Calculated properties

| formula | symmetry | measured | method | mean atomic volume [Å³/atom] |
|---|---|---|---|---|
| NiAs-type CuSn | P6_3/mmc | volume 19.33 Å³/atom (diffraction) | TPSS | 19 |
| cadmium antimonide CdSb2 | P4_32_12 | - | HSE06 | 36 |
| In2SbS | P4/mmm | - | HSE06 | 25 |
| Ta2Si | I4/mcm | - | PBEsol | 16 |
| sodium silver zirconium sulfide NaAg3ZrS4 | P-43m | - | r2SCAN | 25 |
| cobalt indium germanide Co3In2Ge | Cmmm | - | PET-OMat-S (machine-learned potential) | 14 |
| LaKSeTe | R3m | - | HSE06 | 36 |
| ordered Ba0.5Sr0.5ZnO2 | Pmn2_1 | - | rigid-ion Morse (force field) | 15 |